Simulation summary

crystal & symmetry & functional & result & observed \\
\hline
Rh2AgCu3 & P4/mmm & r2SCAN & energy of formation 0.11 eV/atom & - \\
Ti2NbAu & Fm-3m & OFR2 & volume 16.3 Å³/atom & - \\
BaTiRhP2 & F222 & r²SCAN+SOC & volume 20.8 Å³/atom & - \\
Cd2ScGe & P4/mmm & PBEsol & volume 19.3 Å³/atom & - \\
TaIrCu4 & F-43m & r2SCAN & density of states within about 0.2 eV of the Fermi level 0.208 states/eV per atom & - \\
TiVB4 & Immm & PBEsol & volume 8.0 Å³/atom & - \\
YNb2B6 & P6/mmm & r2SCAN & volume 10.0 Å³/atom & - \\
AlBN2 & P-4m2 & DD-RSH-CAM & calculated band gap 4.77 eV & - \\
Zn2SnSiN4 & I-4 & LDA & elastic constant C13 149.5 GPa; elastic constant C33 266.7 GPa; elastic constant C44 137.7 GPa; Poisson's ratio (Hill average) 0.278; longitudinal speed of sound in a polycrystal 7.198 km/s; transverse speed of sound in a polycrystal 3.990 km/s & - \\
K4SSe & C2/m & r²SCAN+rVV10 & bulk modulus 23 GPa & - \\
wurtz-stannite AgCd2GaSe4 & - & HISS & calculated smallest direct gap 1.975 eV; hole mass (harmonic mean over directions) 0.378 m_e & band gap = 1.7 eV (293 K, optical absorption edge) \\
Sr2IrGa & R3m & SevenNet-l3i5 (machine-learned potential) & volume 34.6 Å³/atom & - \\